Calculated properties

[vdW-DF3-opt2] β-gallium monoselenide (space group P63/mmc, #194): net magnetization = 0.00 μ_B/atom
[r2SCAN] CsPbF3 (space group Pna21): net magnetization = 0.00 μ_B/atom
[r2SCAN+rVV10] orthorhombic NaGeNS (space group Pmn21, #31): net magnetization = 0.00 μ_B/atom
[r2SCAN] monoclinic sodium tellurate(VI) (Na2TeO4) (space group P2/c, #13): net magnetization = 0.00 μ_B/atom
[r2SCAN] La2MnPtO6 (space group R-3): net magnetization = 0.00 μ_B/atom
[r2SCAN] orthorhombic MgGa (space group Pmma, #51): net magnetization = 0.00 μ_B/atom
[r2SCAN] orthorhombic Na2SrHgAs2 (space group Pmc21, #26): net magnetization = 0.00 μ_B/atom
[PBEsol] monoclinic SrHgS2 (space group C2/m, #12): net magnetization = 0.00 μ_B/atom
[r2SCAN] cubic Fe3Ge (space group Fm-3m, #225): net magnetization = 1.79 μ_B/atom; vs measured: saturation moment per atom 1.323 μB (saturation magnetisation)
[r2SCAN] HgAs2O6 (space group P-31m): net magnetization = 0.00 μ_B/atom
[r2SCAN+rVV10] tetragonal CsPb2F5 (space group I4/mmm, #139): net magnetization = 0.00 μ_B/atom
[r2SCAN] orthorhombic Y2Ru2Ge (space group Immm, #71): net magnetization = 0.00 μ_B/atom
[r2SCAN+D4] monoclinic LiLu2CuSe4 (space group P21/m, #11): net magnetization = 0.00 μ_B/atom
[r2SCAN] monoclinic AgSbP2Se6 (space group P21, #4): net magnetization = 0.00 μ_B/atom
[r2SCAN] ScHfOsIr (space group F-43m): net magnetization = 0.00 μ_B/atom
[r2SCAN+rVV10] cubic Cs2AgPBr6 (space group Fm-3m, #225): net magnetization = 0.00 μ_B/atom
[r2SCAN] alpha-ThSi2-type lanthanum disilicide: net magnetization = 0.00 μ_B/atom
[r2SCAN+rVV10] tetragonal TlPbSeCl (space group P4/mmm, #123): net magnetization = 0.00 μ_B/atom
[HSE06] tetragonal Li2CaSbH (space group P4/mmm, #123): net magnetization = 0.00 μ_B/atom
[r2SCAN] rhombohedral PtCu4Al2 (space group R-3m, #166): net magnetization = 0.00 μ_B/atom
[r2SCAN] monoclinic SrPtRh2O6 (space group C2/m, #12): net magnetization = 0.00 μ_B/atom
[r2SCAN] cotunnite hafnium(IV) oxide: net magnetization = 0.00 μ_B/atom
[HSE06] SiTeO4 (space group Pnma): net magnetization = 0.00 μ_B/atom
[r2SCAN] rhombohedral CsAuCd4As2 (space group R-3m, #166): net magnetization = 0.00 μ_B/atom